Compound & Symmetry & Case & Theory & Remark & Result & experiment \\
\hline
CaAg2Se2 & P-3m1 & - & r2SCAN & - & lattice constant a 4.333 Å; lattice constant c 7.120 Å; density 5.935 g/cm³; mean distance to the nearest neighbour 2.795 Å & - \\
MgZr2Ti & P4/mmm & - & PBEsol+SOC & doubtful & mean Fermi velocity 2.641 10⁵ m/s & - \\
Cd3SeTe2 & Pmm2 & - & TPSSh & - & theoretical smallest direct gap 1.223 eV & - \\
SnGeSi6 & R3 & - & r2SCAN & - & formation energy 0.22 eV per atom & - \\
ordered CsK0.5Rb0.5AuP & Pm & at 8 GPa & PBEsol & without LO-TO splitting & highest zone-center phonon frequency 358 cm⁻¹ & - \\
In2S2Se & I4_1md & - & PBEsol & - & mean electron effective mass 0.25 electron masses & - \\
ordered RbAgSe0.5Te0.5 & P-6m2 & - & PET-OMAD-S (machine-learned potential) & - & lowest optical phonon at the zone centre (negative if imaginary) 38.44 cm⁻¹ & - \\
VPd2 & Immm & -2.4% uniaxial strain along [001] & HSE06 & - & theoretical band gap 0.00 eV & - \\
ordered Cd0.6Zn0.4Se0.6S0.2Te0.2 & Cm & [010] axis strained uniaxially by +1% & r2SCAN & - & theoretical smallest direct gap 0.949 eV & - \\
Au2In3Ag & P-4m2 & - & HSE06 & - & density of states within about 0.2 eV of the Fermi level 0.319 states/eV per atom & - \\
TaRhCoZn & I-4m2 & at 20 GPa & r2SCAN & without LO-TO splitting & highest zone-center phonon frequency 266 cm⁻¹ & - \\
Cr2InB2 & Cmmm & - & SevenNet-l3i5 (machine-learned potential) & - & shear modulus (Hill average) 53.29 GPa; Young's modulus (Hill average) 144.7 GPa; Poisson's ratio (Hill average) 0.357; longitudinal speed of sound in a polycrystal 5.842 km/s; transverse speed of sound in a polycrystal 2.752 km/s; elastic Debye temperature 410.3 K & - \\
ZrWC & P-62m & - & PET-OMat-S (machine-learned potential) & - & formation energy 0.07 eV per atom & - \\
ordered Sn0.375Si0.125Ge0.5 & Cm & [001] axis strained uniaxially by -3% & r2SCAN+SOC & - & theoretical band gap 0.00 eV & - \\
GaAlNAs & P-4m2 & - & HSE06 & - & bulk modulus 115 GPa & - \\
Ba2ZnPb & Fm-3m & - & PBEsol+SOC & - & lowest optical phonon at the zone centre (negative if imaginary) 56.46 cm⁻¹ & - \\
ordered Ta0.2Nb0.8 & I4/mmm & - & r2SCAN+SOC & - & volume 18.0 Å³ per atom & - \\
LaGaGe & P6/mmm & - & r2SCAN & - & density of states within about 0.2 eV of the Fermi level 0.282 states/eV per atom; Drude plasma energy (mean over directions) 3.122 eV; Drude plasma energy (in the basal plane) 3.344 eV; Drude plasma energy (along c) 2.623 eV; resistivity times mean free path, ρλ (mean over directions) 29.66 10⁻¹⁶ Ω m²; resistivity times mean free path, ρλ (in the basal plane) 27.57 10⁻¹⁶ Ω m² & - \\
Ta3NbMo2 & P4/mmm & - & r2SCAN+rVV10 & - & formation energy -0.13 eV per atom & - \\
2H-aluminum nitride & - & - & PBEsol & - & shear modulus (Hill average) 119.7 GPa; Young's modulus (Hill average) 299.9 GPa; elastic constant C11 381.2 GPa; elastic constant C12 137.8 GPa; elastic constant C13 107.5 GPa; elastic constant C33 355.5 GPa & shear modulus = 131 GPa, Young's modulus = 345 GPa (hexagonal), C11 = 410 GPa (wurtzite, 300 K), C12 = 149 GPa, C13 = 99 GPa (wurtzite, 298 K), C33 = 395 GPa (wurtzite) \\
Ti3Cu4 & I4/mmm & [001] axis strained uniaxially by +1% & r2SCAN & - & mean transverse strain -0.345 % & - \\
V2O5 (vanadia) & P-1 & [100] axis strained uniaxially by -2% & HSE06+D3(BJ) & - & theoretical band gap 3.52 eV & unstrained V2O5 (Pmmn): optical gap = 2.31 eV (powder, diffuse reflectance) \\
K3MgCoBiO6 & C2 & - & TM & - & theoretical band gap 0.00 eV & - \\
BeZnSn2As4 & I-42m & - & r2SCAN & - & lowest optical phonon at the zone centre (negative if imaginary) 74.86 cm⁻¹; mean lattice thermal conductivity at 300 K 20.16 W/(m K); lattice thermal conductivity across the c axis at 300 K 21.39 W/(m K); lattice thermal conductivity along the c axis at 300 K 17.70 W/(m K); mean lattice thermal conductivity at 300 K with a single isotope of each element 21.28 W/(m K) & - \\